Hg<sub>5</sub>Sn<sub>2</sub>F<sub>12</sub> in P-1 by the Bethe-Salpeter equation (on r2SCAN's bands) => BSE binding energy of the lowest singlet exciton 0.847 eV, energy separation from S<sub>1</sub> to the first bright excitonic state 0.000 meV, splitting between the lowest singlet and the first non-dark singlet 0.000 meV, first bright exciton's total oscillator strength 3.67 per nm³, oscillator strength f of the lowest-energy bright exciton, maximized over light polarization 11.0 per nm³, ΔE<sub>ST</sub> 480.1 meV
ordered NaAsSe<sub>0.5</sub>S<sub>1.5</sub> in P1 by DFT-HSE06 => calculated E<sub>gap</sub> 2.17 eV
KBaNbO<sub>4</sub> in Cm by DFT-r2SCAN => theoretical density 5.03 g/cc, energy above the convex hull of competing phases 7 meV per atom, cohesive energy per atom 5.83 eV atom⁻¹
NaTaS<sub>3</sub> in Cmcm by DFT-r2SCAN => average volume per atom 19.5 Å³/atom
La<sub>4</sub>Ge<sub>3</sub> in I-43d by a learned potential, quasi-harmonic to first order, on a structure that the potential relaxed and DFT didn't => average linear thermal expansion coefficient at room temperature (machine-learning potential) 8.6 10⁻⁶/K, MLIP-predicted mean CLTE, 300 K to 1000 K 8.8 10⁻⁶/K, Grüneisen γ (300 K, ML potential) 1.08, MLIP-predicted isochoric thermal pressure coefficient at room temperature 1.50 MPa/K, MLIP-predicted coefficient of thermal expansion α<sub>a</sub> at room temperature 8.6 10⁻⁶/K, coefficient of thermal expansion in the b direction at room temperature calculated with a machine learning interatomic potential 8.6 10⁻⁶/K
NaSrBiF<sub>6</sub> in P3 by G0W0 with spin-orbit coupling => calculated E<sub>gap</sub> 7.08 eV
thorium monophosphide (ThP) in Fm-3m by DFT-PBEsol => logarithmically averaged phonon energy ħω_log 16.1 meV, λ × mean-squared phonon energy 147 meV², μ₀H_c(0 K) 0 mT
hexagonal Laves phase MoBe<sub>2</sub> by DFT-r2SCAN => theoretical density 6.09 g/cc, cohesive energy per atom 4.74 eV atom⁻¹, DOS at the Fermi level 0.32 per eV per atom; vs measured: density = 6.058 g/cm³ (X-ray density)
Rb2PbF4 in I4/mmm by r2SCAN+rVV10 (remark: without LO-TO splitting) => highest optical phonon frequency at Γ 340 cm⁻¹
SrMgH<sub>4</sub> in Cmc2<sub>1</sub> by DFT-r2SCAN => enthalpy of formation -0.49 eV atom⁻¹
Hg3Ga2Te5Cl2 in Amm2 by r2SCAN with spin-orbit coupling => Rashba coupling strength α<sub>R</sub> at the bottom of the conduction band in r2SCAN 1.30 eV Å, proportion of conduction band edge spin polarization along one axis, r2SCAN meta-GGA 93 %, overall weight of one spin axis in the CB-edge spin texture with the r2SCAN meta-GGA 93 %, valley splitting at the valence band maximum (r2SCAN) 0.000 meV
zircon-type scandium phosphate by r2SCAN+rVV10 => average volume per atom 10.4 Å³/atom; vs measured: volume = 10.50 Å³/atom (diffraction)
ScAlBr6 in C2 by DFT-r2SCAN => average volume per atom 30.5 Å³/atom
CsMnBr3 in P63/mmc by r2SCAN+U+rVV10 => average volume per atom 32.1 Å³/atom; vs measured: volume = 32.76 Å³/atom (diffraction)
C15 SrAl<sub>2</sub> by DFT-r2SCAN => theoretical density 3.34 g/cc, energy above the convex hull of competing phases 16 meV per atom, cohesive energy per atom 3.28 eV atom⁻¹, DOS at the Fermi level 0.44 per eV per atom; vs measured: SrAl2 (orthorhombic, Imma): density = 3.12 g/cm³
Ag<sub>2</sub>IrBr<sub>6</sub> in P-31m by vdW-DF3-opt2 => average volume per atom 26.6 Å³/atom